Calculated properties

We ran HSE06 on ordered AgAlS0.5Te1.5 (P1, no. 1) and found that its cell length a is 6.173 Å, its unit cell dimension b is 6.291 Å, its c-axis length is 7.215 Å, its density is 5.041 g cm⁻³ and its mean NN distance is 2.491 Å. When VPtGe (P21/m) is calculated with MS-PBEl, the atomic volume is 14 A^3/atom. When MoPO5 (C2/c, no. 15) is calculated with r²SCAN, the enthalpy of formation is -2.3 eV atom⁻¹. We ran MEAM (force field) on MnFe14Co (Cmmm) (+1% uniaxial strain along [100]) and found that its strain energy per atom is 0.450 meV atom⁻¹ and its uniaxial stress σ (positive in tension) is 1.206 GPa. When NaZnSeH (R-3m, no. 166) is calculated with LDA, the atomic volume is 17 A^3/atom. When the lanthanum manganese oxide La2Mn2O5 (Pbam, no. 55) (+3% shear, axes [001] and [010]) is calculated with HSE06, the computed Eg is 0.0 eV. When the manganese cobalt aluminum oxide MnCoAl4O8 (F-43m, no. 216) is calculated with LDA (remark: not the ground state), the computed Eg is 0.4 eV. We ran MS2 on L12 Ni3Ge (Pm-3m) and found that its DOS within ~0.2 eV of EF is 0.589 states/eV per atom and its ⟨vF⟩ is 1.642 10⁵ m/s. We ran r²SCAN on the nickel platinum silicide NiPt3Si8 (Pm-3m, no. 221) and found that its reflectance (589 nm) is 38.29 % and its extinction coefficient κ (λ = 193 nm) is 2.070. When the Na-Ag-Bi compound Na3Ag3Bi2 (R-3m, no. 166) is calculated with GGA-PBEsol, the enthalpy of formation is -0.2 eV atom⁻¹. In the lab, Bi2Se3 (Pnma) shows a = 11.83, b = 4.09, c = 11.62 Å (diffraction, on the paper's own axes). In the lab, unstrained Bi2Se3 (trigonal, R-3m) shows a density of 7.4 g/cm³. We ran r²SCAN on orthorhombic Bi2Se3 (Pnma) (+0.75% uniaxial strain along [010]) and found that its cell length a is 12.31 Å, its unit cell dimension b is 4.167 Å, its c-axis length is 11.60 Å, its density is 7.308 g cm⁻³, its mean NN distance is 2.771 Å and its distance from selenium to the closest atom in its first coordination shell is 2.713 Å. We ran PET-OMat-S (machine-learned potential) on Tl2SCl4Br2 (I4/mmm, no. 139) and found that its atomic volume is 29 A^3/atom. When the lead tin sulfide PbSnS3 (Pm-3m, no. 221) (under 12 GPa) is calculated with r²SCAN, the atomic volume is 22 A^3/atom. When LuCoGe3 (I4mm) is calculated with SevenNet-l3i5 (machine-learned potential) (remark: without LO-TO splitting), the highest optical phonon frequency at Γ is 321 cm⁻¹. We ran CAM-B3LYP on K2InBr4Cl (I4mm, no. 107) and found that its computed smallest direct gap is 6.599 eV. When Mg2In2S3Te2 (P-3m1) is calculated with vdW-DF-C09, the directional harmonic mean hole mass ⟨1/mh*⟩⁻¹ is 0.261 m0.